According to r2SCANh, α-tetrathiafulvalene (C6H4S4) ((001) in-plane biaxial strain of +1%) has a calculated minimum direct band gap of 2.136 eV. At the DFT-r2SCAN level, SrMgTi2N4 (P4mm) shows a directional harmonic mean hole mass ⟨1/m_h*⟩⁻¹ of 0.452 m_e. At the DFT-PBEsol level, CoNi4Ag3 (P4mm) ((100) in-plane biaxial strain of -1.5%) shows a net magnetization of 0.46 μ_B/atom. At the DFT-PBEsol level, Hf4FeZn3 (P4/mmm) (spins ferromagnetic) shows a near-Fermi-level density of states (DOS, window half-width ≈ 0.4 eV) of 0.537 states/eV per atom, a near-E_F spin polarization of 13.15 %, a largest local magnetic moment (spin contribution) of 0.848 Bohr magnetons, a Voigt–Reuss–Hill shear modulus of 50.66 GPa, an E_VRH of 135.1 GPa and a second-order elastic constant C11 of 187.4 GPa. According to MS-B86bl, CsBaAs (P-62m) has an atomic volume of 41.3 A^3/atom. At the rSCAN level, SnZrO3 (P4mm) (-0.5% axial strain in the [110] direction) shows an atomic volume of 14.4 A^3/atom. At the DFT-PBEsol level, Ca2MnBiO6 (C2/m) (-2.4% axial strain in the [010] direction) shows a near-Fermi-level density of states (DOS, window half-width ≈ 0.2 eV) of 0.306 states/eV per atom, a near-E_F spin polarization of 30.18 %, a largest local magnetic moment (spin contribution) of 2.592 Bohr magnetons, an elastic strain energy of 4.144 meV per atom and a stress along the uniaxial loading direction (positive for tension) of -4.254 GPa. According to DFT-HSE06, H8N2ClF (F-43m) (at a pressure of 7.5 GPa) (remark: doubtful) has a directional harmonic mean hole mass ⟨1/m_h*⟩⁻¹ of 1.536 m_e. According to DFT-r2SCAN, RuGe (P63/mmc) (started as wurtzite) has an energy relative to the P213 phase of 506.1 meV per atom. At the HSE06+D3 level, C6H10Br2HgN2S4 (P-1) shows an a of 7.698 Å, a b lattice parameter of 8.995 Å, a cell length c of 11.09 Å, a mass density of 2.757 g/cc, a mean nearest-neighbour (NN) spacing of 1.351 Å and a smallest first-neighbour distance of hydrogen of 1.022 Å. Experimentally, it has a = 7.623, b = 8.951, c = 10.914 Å (293 K, X-ray diffraction, on the paper's own axes). According to DFT-PBEsol, NaBaTiBiO6 (F-43m) ((001) in-plane biaxial strain of +0.5%) (remark: doubtful) has a directional harmonic mean hole mass ⟨1/m_h*⟩⁻¹ of 1.288 m_e. At the PET-OMat-S (machine-learned potential) level, Yb2O2Te (P-3m1) (at a pressure of 3 GPa) shows an incompressibility of 116 GPa. At the DFT-r2SCAN level, PtS (platinum(II) sulfide) (P42/m) ((100) in-plane biaxial strain of +2%) shows an atomic volume of 17.5 A^3/atom. Experiment gives unstrained PtS (P42/mmc) a volume of 18.36 Å³/atom (diffraction). At the MACE-MPA-0 (machine-learned potential) level, Sr2HfO4 (I4/mmm) (at 15 GPa) shows an atomic volume of 14.1 A^3/atom. At the r2SCAN+SOC level, YOs3B2 (P6/mmm) shows a calculated E_g of 0.00 eV. Measurements on YOs3B2 (orthorhombic) find a band gap of 0 eV (a metal, no gap). According to PET-OMat-S (machine-learned potential), TiPtNi2Ge2 (P4mm) has a lowest zone-center optical phonon frequency (negative if imaginary) of 66.87 1/cm. According to r2SCANh, C6H6N2O4S (Cc) has a calculated E_g of 3.74 eV. At the r2SCAN+D3(BJ) level, MgAl2HfO6 (P-3m1) shows an energy at which optical absorption first reaches 10 per micrometre of 5.851 eV, an optical reflectance for 589 nm light of 9.222 %, an optical constant n at 589 nm of 1.872, an absorption index k at 589 nm of 0.000, an optical constant n at 193 nm of 2.348 and an absorption index k at 193 nm of 0.576. At the r2SCAN+D3(BJ) level, Sb3Se3O2 (I4/mmm) shows a formation energy per atom of -0.65 eV per atom. At the DFT-HSE06 level, Lu4Sn3PbO14 (R-3m) shows a calculated E_g of 3.59 eV. At the PET-OMat-S (machine-learned potential) level, InGa6P4As3 (R3m) shows a second-order elastic constant C44 of 34.94 GPa, a Poisson's ratio (Voigt–Reuss–Hill average) of 0.244, a Vickers hardness H_V from an empirical formula of 5.993 GPa, a longitudinal wave velocity of the polycrystalline aggregate of 5.066 km/s, a transverse elastic wave velocity in the polycrystal of 2.947 km/s and an elastic-constant Debye temperature T_D of 342.8 K. According to DFT-PBEsol, Rb2GeClBr5 (I4mm) (on the lattice of Cs2GeClBr5) has a CBM effective mass of 0.39 m_e. According to OFR2, ordered Mg0.4Hg0.4Zn0.2Te (I-4m2) ((001) in-plane biaxial strain of +1%) has an atomic volume of 32.7 A^3/atom. According to optB86b-vdW, Pt2CoPdNi4Si4 (Amm2) (+0.5% biaxial strain in the (001) plane) has a near-Fermi-level density of states (DOS, window half-width ≈ 0.4 eV) of 0.372 states/eV per atom. According to DFT (LDA), ordered ZrSSe0.75Te0.25 (P3m1) has an atomic volume of 22.6 A^3/atom. According to DFT-PBEsol, Ba2CdN2 (I4/mmm) (+1% uniaxial strain along [110]) has an atomic volume of 23.4 A^3/atom. At the PET-OMat-S (machine-learned potential) level, Cr2Os (Fd-3m) (remark: without LO-TO splitting) shows a highest Γ-point phonon frequency of 413 1/cm. According to DFT-PBEsol, ordered Hg0.4Zn0.6S0.2Se0.8 (R3m) has a formation energy per atom of -0.46 eV per atom. According to CHGNet 0.3.0 (machine-learned potential), Pt5Cu7 (Cm) (+1.5% biaxial strain in the (001) plane) has an atomic volume of 13.7 A^3/atom. At the DFT-HSE06 level, ordered HfSnS0.5Se3.5 (P3m1) shows a calculated E_g of 1.12 eV. According to DFT-HSE06, VRh (P4/mmm) has an atomic volume of 13.2 A^3/atom. In the lab, it shows a volume of 13.58 Å³/atom (diffraction). At the DFT-PBEsol level, Mn2Co5Pt (P4mm) ((110) in-plane biaxial strain of +1%) shows a strain component in the direction normal to (110) of -0.864 %.